According to SevenNet-l3i5 (machine-learned potential), tetragonal V4GaSn (P4/mmm) (on the lattice of V4GaGe) has a wavenumber of the lowest-lying optical phonon at the Brillouin zone centre (negative if imaginary) of 88.07 cm⁻¹.
According to PBEsol, orthorhombic ScPt2In (Cmcm) has a ΔEf of -0.92 eV per atom.
According to HSE06, NaInO2 (P63/mmc) (on the lattice of NaYO2) has a theoretical Eg^dir of 2.944 eV. In the lab, unstrained NaInO2 (R-3m) shows a band gap of 3.85 eV (powder, diffuse reflectance).
According to HSE06, orthorhombic ordered Sr0.5Ca0.5AgZnSi2 (C222) has a theoretical energy band gap of 0.00 eV.
At the vdW-DF level, tetragonal ZrIr2Ga (I4/mmm) (remark: doubtful: it includes the strain energy of another functional's geometry) shows a ΔEf of -0.73 eV per atom.
At the PBEsol level, tetragonal SnSi6C (P-42m) (-1.2% biaxial strain in the (001) plane) shows a strain energy Es of 2.699 meV per atom and an average in-plane stress (tensile positive) of -1.937 GPa.
At the LDA level, monoclinic V2MoTe6 (C2/m) (-0.75% uniaxial strain along [010]) (remark: doubtful) shows a DOS within ~0.2 eV of EF of 0.452 states/eV per atom.
According to MS-PBEl, orthorhombic Y2Ir2In (Immm) (+3% biaxial strain in the (100) plane, other dimensions held) has a theoretical energy band gap of 0.00 eV.
According to PET-OMAD-S (machine-learned potential), MgV2S4O2 (Cm) has a K0 of 21 GPa.
According to r2SCAN, orthorhombic Ta3Mn3Ir3Al2Tl (Imm2) (-2.25% biaxial strain in the (001) plane) has a distance from aluminum to the furthest atom in its first coordination sphere of 2.626 Å and a lattice strain Δd/d0 of the (001) planes of 2.263 %.
At the optPBE-vdW level, tetragonal MgBeGe2As4 (I-4) shows a ΔEf of -0.21 eV per atom.
At the MACE-MPA-0 (machine-learned potential) level, trigonal Ca2ZnO3 (P-3m1) shows an elastic modulus C44 of 51.17 GPa, a Poisson's ratio (Voigt–Reuss–Hill average) of 0.354, a longitudinal wave velocity of the polycrystalline aggregate of 6.467 km s⁻¹, an isotropic aggregate VS of 3.070 km s⁻¹ and a ΘD (elastic) of 441.0 K.
According to HSE06, hexagonal MoAl5 (P-62m) has a mean atomic volume of 15.3 A^3/atom. Experiment gives MoAl5 (R-3c) a volume of 15.47 Å³/atom (diffraction).
At the r²SCAN+rVV10 level, triclinic Pb3Sn3Se2S4 (P1) shows a harmonic average of the effective mass of holes over crystal directions of 0.422 m_0, a max. Γ phonon freq. (computed cell) of 228.8 cm⁻¹ and a PbSnSe2–PbSnS2 mixing energy (R3m endmembers as reference) of 3.800 meV per atom.
According to r2SCAN, orthorhombic ordered Zr0.5Ti0.5N (Pmma) has a room-temperature resistivity of 30.9 μΩ·cm.
According to HSE06, rhombohedral Na2LiRhCl6 (R3) (+1.6% uniaxial strain along [0001]) has a theoretical Eg^dir of 3.736 eV.